* Sn4HfS6Se4 (space group No. 156), (0001)-plane biaxial strain: +1.5%: rVV10 energy relative to the unstrained structure 4.123 meV/atom, mean in-plane stress σ∥ (positive = tensile) 1.745 GPa
* LaAuZn2 (space group R3m): r2SCAN meta-GGA density of electronic states g(E) within roughly 0.2 eV on either side of the Fermi level 0.868 states/eV per atom, Fermi velocity averaged over the Fermi surface 3.795 10⁵ m/s, intraband plasma frequency ωp (isotropic average) 4.643 eV, ab-plane unscreened plasma frequency 5.346 eV, c-axis Drude plasma frequency 2.739 eV, bulk resistivity × MFP, directional mean 12.47 10⁻¹⁶ Ω m²
* Ti2WC3 (space group No. 8): DFT (PBEsol) volume per atom 10 Å³ per atom
* InCdTlI6 (space group No. 149): r2SCAN+rVV10 formation energy from the elements -0.9 eV/atom
* LaTi2InC (space group P4/mmm): HSE06 hybrid DFT magnetic moment 0.5 μB/atom
* AuBa2O2Cl (space group No. 166): DFT (PBEsol) elastic stiffness constant C33 62.97 GPa, elastic stiffness constant C44 11.64 GPa, ν (Hill average) 0.365, vL (polycrystal) 3.329 km/s, transverse elastic wave velocity in the polycrystal 1.534 km/s, elastic-constant Debye temperature TD 175.7 K
* AlLiSe2 (space group No. 164): PET-MAD-S 1.6 (machine-learned potential) (remark: without LO-TO splitting) top zone-centre optical mode 423 1/cm
* B6As3PSb2 (space group No. 1): HSE06 hybrid DFT calculated band gap 1.4 eV
* CoAuO2 (space group No. 194): DFT (PBEsol) lowest Γ-point phonon frequency excluding acoustic modes (imaginary reported as negative) 58.99 1/cm
* Zn4BeS5 (space group No. 119): AM05 formation energy from the elements -0.8 eV/atom
* CoLaO3 (space group No. 167): mBEEF calculated band gap 0.8 eV [measured: band gap = 0.6 eV (rhombohedral distorted perovskite)]
* CuRhHfSi2 (space group No. 22): DFT (PBEsol) volume per atom 14 Å³ per atom